RbHfH2Cl8 (P-1) by r2SCAN+rVV10 → minimum hydrogen–chlorine bond distance d_min 1.31 Å, minimum hafnium–chlorine bond distance d_min 2.41 Å, minimum rubidium–chlorine bond distance d_min 3.28 Å
Hf5IrZn4 (P4/mmm) by r²SCAN → volume 17.6 Å³/atom
iron ruthenium bromide Fe2RuBr8 (C2/m) by r2SCAN+U+rVV10 → c-axis hole effective mass 1.9 mₑ, hole effective mass along the b axis 5.7 mₑ
K2NO2P (Cmcm) by r2SCAN shifted to the HSE06 gap → direct absorption onset at α = 1 μm⁻¹ 6.21 eV, theoretical excess of the optical onset over the energy gap 1.67 eV, direct absorption onset at α = 10 μm⁻¹ 6.74 eV, direct contribution to the absorption coefficient at 589 nm 0.00 per μm, ideal solar cell efficiency for a 0.5 μm thick absorber with direct absorption only 0.0 %
Rb2KNpO5 (Immm) by r²SCAN → Np 5f PDOS per atom integrated over occupied states 3.5, occupied Np 5f band centre relative to the VBM -2.03 eV, O 2p PDOS per atom integrated over occupied states 4.7, occupied O 2p band centre relative to the VBM -2.00 eV
thorium aluminum carbide Th2Al2C3 (Pnnm) by r²SCAN → EFG tensor eigenvalue Vzz for Th -37.9 ×10²¹ V/m², electric field gradient asymmetry η at the thorium nucleus 0.46, absolute value of eQV_zz/h at the thorium nucleus 2851 MHz, highest pure quadrupole resonance frequency of thorium 823 MHz, EFG tensor eigenvalue Vzz for Al -1.18 ×10²¹ V/m², electric field gradient asymmetry η at the aluminum nucleus 0.22
Fe3PtP8 (P2/m) by r²SCAN → Fermi-level density of states g(EF) in the presence of SOC 0.14 per eV per atom, cohesive energy per atom with spin-orbit coupling (SOC) 4.27 eV per atom
distrontium iridium tetroxide (I4/mmm) by r²SCAN → elastic shear modulus 68.2 GPa, Young's modulus of elasticity 177 GPa, Poisson's ratio 0.30, volumetric mass density 7.40 g/cm3, bulk modulus 148 GPa, Ranganathan–Ostoja-Starzewski anisotropy index 0.41 [expt.: Sr2IrO4 (I41/acd): bulk modulus = 162 GPa (20 K, synchrotron powder XRD in a diamond anvil cell with helium)]